DFT results

formula, symmetry, experiment, functional, result
delafossite CuTaN2, R-3m, "optical gap 1.5 eV (powder, diffuse reflectance)", r2SCAN meta-GGA, calculated lowest direct bandgap 0.99 eV; calculated band gap including spin-orbit coupling 0.68 eV
Cr8O21, P-1, -, r2SCAN+U, calculated lowest direct bandgap 1.57 eV
Y3Bi5O12, I-43m, -, r2SCAN meta-GGA, calculated lowest direct bandgap 3.27 eV; calculated band gap including spin-orbit coupling 3.12 eV
Ba3SnO4, Pmn21, -, r2SCAN meta-GGA, calculated lowest direct bandgap 3.03 eV; calculated band gap including spin-orbit coupling 2.31 eV
PdSnF6, R-3, -, r2SCAN meta-GGA, calculated lowest direct bandgap 2.48 eV; calculated band gap including spin-orbit coupling 2.35 eV
BaTa4O11, R32, -, r2SCAN meta-GGA, calculated lowest direct bandgap 3.96 eV; calculated band gap including spin-orbit coupling 3.67 eV
BaSrF4, I41/amd, -, r2SCAN meta-GGA, calculated lowest direct bandgap 7.54 eV
2H-CuGaO2, P63/mmc, "CuGaO2 (Pna21): band gap 1.47 eV (powder, diffuse reflectance absorption edge)", r2SCAN meta-GGA, calculated lowest direct bandgap 2.19 eV